C15 ZrZn2: calculated and measured properties

Band gap. Calculations give 0.00 eV with LAK, 0.00 eV with MS2, 0.00 eV with DFT-PBEsol, 0.00 eV with LDA+SOC, 0.00 eV with DFT (LDA), 0.00 eV with rev-vdW-DF2, 0.00 eV with DFT (r2SCAN), 0.00 eV with DFT-PBE, 0.00 eV with r2SCAN+SOC, 0.00 eV with WC, 0.00 eV with RPBE, 0.00 eV with BLYP, 0.00 eV with SCAN and 0.00 eV with LDA (VWN). Measurements give 0 eV (cubic Laves, MgCu2 type, a metal, no gap).

Melting point. Calculations give 1375 K with DFT (r2SCAN) and 1393 K with DFT-PBEsol. Measurements give 1453 K (quoted from phase-diagram compilations) and 1454 K (fcc).

Debye temperature. Calculations give 375 K with DFT (LDA), 259.8 K with SevenNet-0 (machine-learned potential), 348.7 K with DFT-PBE, 414 K with SCAN, 381 K with vdW-DF-cx, 435 K with HSE06+D3, 411 K with PBE0, 405 K with DFT (r2SCAN), 341.1 K with MACE-MPA-0 (machine-learned potential), 365.3 K with DFT-PBEsol, 375 K with B3LYP, 370 K with RPBE, 396 K with PBE+D3 and 405 K with hybrid DFT (HSE06). In the lab it is 340 K (single crystal, calorimetric, T^3 term of the specific heat below 7 K) and 327 K (cubic Laves, MgCu2 type, calorimetric, low-temperature heat capacity).